Computed values

zinc bromide (I4₁/acd, tetragonal) | r2SCAN meta-GGA | unit-cell edge length a: 11.790 angstrom | unit-cell edge length c: 21.578 angstrom [expt.: a = 11.389, c = 21.773 Å (diffraction)]
Cs₄Ge(P₂Se₆)₂ (Pca2₁, orthorhombic) | B3LYP (remark: it relaxed far from the starting structure) | unit-cell edge length a: 15.778 angstrom | unit-cell parameter b: 8.192 angstrom | unit-cell edge length c: 25.900 angstrom [expt.: a = 14.327, b = 7.62, c = 24.63 Å (293 K, diffraction, on the paper's own axes)]
YFe₃ (R3̄m, rhombohedral) | HSE06 hybrid DFT | unit-cell edge length a: 5.319 angstrom | unit-cell edge length c: 24.850 angstrom [expt.: a = 5.133, c = 24.6 Å (PuNi3 type)]
Nb3Br8 (R-3m) | SCAN | unit-cell edge length a: 7.123 angstrom | unit-cell edge length c: 40.286 angstrom [expt.: a = 7.08, c = 38.975 Å (β)]
neighborite (sodium magnesium fluoride) | r2SCANh | unit-cell edge length a: 5.468 angstrom | unit-cell parameter b: 7.603 angstrom | unit-cell edge length c: 5.306 angstrom [expt.: a = 5.49, b = 7.668, c = 5.362 Å (diffraction, on the paper's own axes)]
LaRh (Cmcm) | DFT (PBEsol) | unit-cell edge length a: 3.926 angstrom | unit-cell parameter b: 11.207 angstrom | unit-cell edge length c: 4.111 angstrom
tetragonal dimanganese antimonide (P4/nmm, tetragonal) | MS2 | unit-cell edge length a: 3.905 angstrom | unit-cell edge length c: 6.416 angstrom [expt.: a = 4.078, c = 6.557 Å (diffraction)]
Ni3Sn-type lanthanum trialuminide (P6₃/mmc, hexagonal) | DFT-LDA | unit-cell edge length a: 6.556 angstrom | unit-cell edge length c: 4.551 angstrom [expt.: a = 6.667, c = 4.616 Å (Ni3Sn type, X-ray powder diffraction)]
monoclinic cupric oxide (C2/c, monoclinic) | revTPSS | unit-cell edge length a: 4.402 angstrom | unit-cell parameter b: 3.772 angstrom | unit-cell edge length c: 5.135 angstrom | interaxial angle β: 97.94 degrees [expt.: a = 4.695, b = 3.418, c = 5.133 Å (monoclinic (tenorite), 300 K, powder X-ray diffraction, on the paper's own axes)]
cesium arsenide (P6₃cm, hexagonal) | HSE06+D3 | unit-cell edge length a: 10.479 angstrom | unit-cell edge length c: 10.914 angstrom [expt.: a = 10.783, c = 11.147 Å (293 K, diffraction)]
LaCoGe₃ (I4mm, tetragonal) | HSE06+D3 | unit-cell edge length a: 4.254 angstrom | unit-cell edge length c: 9.641 angstrom [expt.: a = 4.35, c = 9.868 Å (diffraction)]
beta-lithium aluminide (Fd3̄m, cubic) | r2SCAN0 | unit-cell edge length a: 6.325 angstrom [expt.: a = 6.37 Å (δ, cubic)]
tetragonal barium tungstate | rVV10 | unit-cell edge length a: 5.667 angstrom | unit-cell edge length c: 12.723 angstrom [expt.: a = 5.614, c = 12.715 Å (tetragonal)]
tetragonal bismuth chloride oxide | vdW-DF-cx | unit-cell edge length a: 3.894 angstrom | unit-cell edge length c: 7.317 angstrom [expt.: a = 3.892, c = 7.376 Å (tetragonal, powder, XRD)]
defect chalcopyrite cadmium indium telluride | optB86b-vdW | unit-cell edge length a: 6.287 angstrom | unit-cell edge length c: 12.527 angstrom [expt.: a = 6.19 Å]
GdRh₂Si₂ (I4/mmm, tetragonal) | DFT-LDA | unit-cell edge length a: 3.992 angstrom | unit-cell edge length c: 9.897 angstrom [expt.: a = 4.042, c = 9.986 Å (ThCr2Si2-type tetragonal, powder X-ray diffraction)]
violet tungsten oxide (P2/m, monoclinic) | r2SCANh | unit-cell edge length a: 14.017 angstrom | unit-cell parameter b: 3.772 angstrom | unit-cell edge length c: 17.678 angstrom | interaxial angle β: 110.58 degrees [expt.: a = 18.318, b = 3.783, c = 14.028 Å (diffraction structure refinement, on the paper's own axes)]
Na₇Co₂O₆ (C2/c, monoclinic) | PBE+D3 | unit-cell edge length a: 14.584 angstrom | unit-cell parameter b: 5.700 angstrom | unit-cell edge length c: 10.488 angstrom | interaxial angle β: 105.78 degrees
hexagonal lanthanum oxysulfide | r2SCAN+D3 | unit-cell edge length a: 4.045 angstrom | unit-cell edge length c: 6.935 angstrom [expt.: a = 4.051, c = 6.943 Å (hexagonal)]
B1 potassium hydride | HSE06+D3 | unit-cell edge length a: 5.513 angstrom [expt.: a = 5.71 Å (powder, 300 K)]
Cs₂HgSe₂ (Pbam, orthorhombic) | r2SCAN meta-GGA | unit-cell edge length a: 8.344 angstrom | unit-cell parameter b: 10.469 angstrom | unit-cell edge length c: 4.809 angstrom [expt.: a = 8.185, b = 10.33, c = 4.711 Å (single crystal, 100 K, single-crystal X-ray diffraction, on the paper's own axes)]
iseite (Mn₂Mo₃O₈) | SCAN | unit-cell edge length a: 5.774 angstrom | unit-cell edge length c: 10.204 angstrom [expt.: a = 5.801, c = 10.273 Å (298 K, X-ray powder diffraction)]
Ba6Ge25 (P4132) | B3LYP | unit-cell edge length a: 15.062 angstrom [expt.: a = 14.563 Å (298 K, XRD)]
NaBO2 (R-3c) | r2SCAN meta-GGA | unit-cell edge length a: 11.882 angstrom | unit-cell edge length c: 6.364 angstrom [expt.: a = 11.93, c = 6.46 Å]
BaCuB2O5 (C2) | r2SCAN+U | unit-cell edge length a: 6.468 angstrom | unit-cell parameter b: 9.171 angstrom | unit-cell edge length c: 4.016 angstrom | interaxial angle β: 96.37 degrees [expt.: a = 6.485, b = 9.165, c = 3.971 Å (on the paper's own axes)]
θ-CuAl2 (I4/mcm) | DFT-LDA | unit-cell edge length a: 5.936 angstrom | unit-cell edge length c: 4.781 angstrom [expt.: a = 6.06 Å (C16)]
nitinol austenite | r2SCAN meta-GGA | unit-cell edge length a: 2.988 angstrom [expt.: a = 3.015 Å]
chalcopyrite ZnGeP2 (I-42d) | B3LYP | unit-cell edge length a: 5.545 angstrom | unit-cell edge length c: 10.902 angstrom [expt.: a = 5.465 Å]
gadolinium gallium garnet (Gd₃Ga₅O₁₂) | DFT (PBEsol) | unit-cell edge length a: 12.358 angstrom [expt.: a = 12.376 Å (garnet, high-purity stoichiometric)]
Cd₄P₂I₃ (Pbca, orthorhombic) | r2SCAN+D3 | unit-cell edge length a: 12.623 angstrom | unit-cell parameter b: 12.928 angstrom | unit-cell edge length c: 12.708 angstrom [expt.: a = 12.654, b = 12.89, c = 12.725 Å (diffraction, on the paper's own axes)]
B2 ScPd | r2SCAN+D3 | unit-cell edge length a: 3.273 angstrom [expt.: a = 3.283 Å (CsCl type)]
platinum(II) sulfide (P4₂/mmc, tetragonal) | DFT (PBEsol) | unit-cell edge length a: 3.475 angstrom | unit-cell edge length c: 6.068 angstrom [expt.: a = 3.47, c = 6.11 Å (cooperite, 298 K, X-ray diffraction)]